Computed values

Formula, Symmetry, lab value, Theory, Remark, Result
Ba₂HfS₄, I4/mmm, -, r2SCAN+rVV10, -, elastic constant C11 136 GPa; elastic constant C12 26.4 GPa; elastic constant C13 32.2 GPa; elastic constant C33 123 GPa; elastic constant C44 23.8 GPa; elastic constant C66 29.8 GPa
ScNbSn, P4/nmm, -, r²SCAN, elastically unstable, elastic constant C11 104 GPa; elastic constant C12 130 GPa; elastic constant C13 70.9 GPa; elastic constant C33 187 GPa; elastic constant C44 41.6 GPa; elastic constant C66 98.7 GPa
AgCuSe, C2/m, -, r²SCAN, -, elastic constant C11 47.9 GPa; elastic constant C12 29.5 GPa; elastic constant C13 10.6 GPa; elastic constant C22 88.8 GPa; elastic constant C23 45.8 GPa; elastic constant C33 44.9 GPa
NiGa₂Cl₈, C2/c, -, r2SCAN+U+rVV10, -, elastic constant C11 29.9 GPa; elastic constant C12 10.6 GPa; elastic constant C13 13.0 GPa; elastic constant C22 16.0 GPa; elastic constant C23 6.6 GPa; elastic constant C33 30.7 GPa
C₁₀H₁₈O₄Sn₂, P1̄, -, r2SCAN+rVV10, -, elastic constant C24 -10.7 GPa; elastic constant C25 0.2 GPa; elastic constant C26 2.2 GPa; elastic constant C34 -3.8 GPa; elastic constant C35 4.2 GPa; elastic constant C36 3.4 GPa
La₂Ni₃CuGe₄, P4̄m2, -, r²SCAN, -, elastic constant C11 206 GPa; elastic constant C12 52.8 GPa; elastic constant C13 89.6 GPa; elastic constant C33 176 GPa; elastic constant C44 70.3 GPa; elastic constant C66 43.2 GPa
KF·2H₂O, Pmc2₁, -, r2SCAN+rVV10, -, elastic constant C44 13.0 GPa; elastic constant C55 4.7 GPa; elastic constant C66 9.6 GPa
YPd₃S₄, Pm3̄n, -, r²SCAN, -, elastic constant C11 169 GPa; elastic constant C12 89.2 GPa; elastic constant C44 22.2 GPa
MgGa2Se4, I-4, -, r2SCAN+rVV10, -, elastic constant C16 1.7 GPa
Ba₂AuGa₃, Fmmm, -, r²SCAN, -, elastic constant C11 76.6 GPa; elastic constant C12 27.3 GPa; elastic constant C13 34.4 GPa; elastic constant C22 65.4 GPa; elastic constant C23 28.2 GPa; elastic constant C33 77.4 GPa
Hf₃Si, I4/mmm, -, r²SCAN, -, elastic constant C11 161 GPa; elastic constant C12 145 GPa; elastic constant C13 67.4 GPa; elastic constant C33 224 GPa; elastic constant C44 83.9 GPa; elastic constant C66 113 GPa
C9H6O7Sr, P-1, -, r2SCAN+rVV10, -, elastic constant C24 0.3 GPa; elastic constant C25 -1.8 GPa; elastic constant C26 -6.9 GPa; elastic constant C34 -6.0 GPa; elastic constant C35 -24.4 GPa; elastic constant C36 -0.7 GPa
PuHI₂, R3m, -, r2SCAN+rVV10, -, elastic constant C11 78.5 GPa; elastic constant C12 17.1 GPa; elastic constant C13 7.0 GPa; elastic constant C33 32.3 GPa; elastic constant C44 7.4 GPa; elastic constant C14 1.6 GPa
TaCoIrZn, F4̄3m, -, r²SCAN, -, elastic constant C11 291 GPa; elastic constant C12 201 GPa; elastic constant C44 126 GPa
BaAlSi, P6̄m2, -, r²SCAN, -, elastic constant C11 122 GPa; elastic constant C12 31.6 GPa; elastic constant C13 22.2 GPa; elastic constant C33 82.6 GPa; elastic constant C44 38.0 GPa
zirconium dodecaboride, Fm3̄m, "C11 443 GPa (low-temperature measurement), C12 129 GPa (low-temperature measurement), C44 265 GPa (low-temperature measurement)", r²SCAN, -, elastic constant C11 449 GPa; elastic constant C12 135 GPa; elastic constant C44 268 GPa
barium aluminum sulfide, Cccm, -, r2SCAN+rVV10, -, elastic constant C44 20.7 GPa; elastic constant C55 17.5 GPa; elastic constant C66 24.9 GPa
K₃TcO₂(CN)₄, P1̄, -, r²SCAN, -, elastic constant C45 0.0 GPa; elastic constant C46 0.1 GPa; elastic constant C56 1.1 GPa
La₂Te₄SO₁₄, P1̄, -, r²SCAN, -, elastic constant C45 -1.0 GPa; elastic constant C46 4.4 GPa; elastic constant C56 -0.7 GPa
Ca2VO4, P21/c, -, r2SCAN+U, -, elastic constant C44 43.7 GPa; elastic constant C55 34.3 GPa; elastic constant C66 24.4 GPa; elastic constant C15 9.8 GPa; elastic constant C25 0.6 GPa; elastic constant C35 26.5 GPa
Ca2RhAg3, R-3m, -, r²SCAN, -, elastic constant C11 121 GPa; elastic constant C12 63.6 GPa; elastic constant C13 52.8 GPa; elastic constant C33 134 GPa; elastic constant C44 32.7 GPa; elastic constant C14 9.9 GPa
Sc₂Mg₃Cu₂, Cmmm, -, r²SCAN, elastically unstable, elastic constant C11 87.1 GPa; elastic constant C12 52.8 GPa; elastic constant C13 53.3 GPa; elastic constant C22 97.9 GPa; elastic constant C23 18.2 GPa; elastic constant C33 78.9 GPa
La₂ScIn₂, C2/m, -, r²SCAN, -, elastic constant C46 -2.6 GPa
Sr₂Pd₆ZnB, R3̄m, -, r²SCAN, -, elastic constant C11 154 GPa; elastic constant C12 66.5 GPa; elastic constant C13 77.8 GPa; elastic constant C33 131 GPa; elastic constant C44 40.2 GPa; elastic constant C14 -13.3 GPa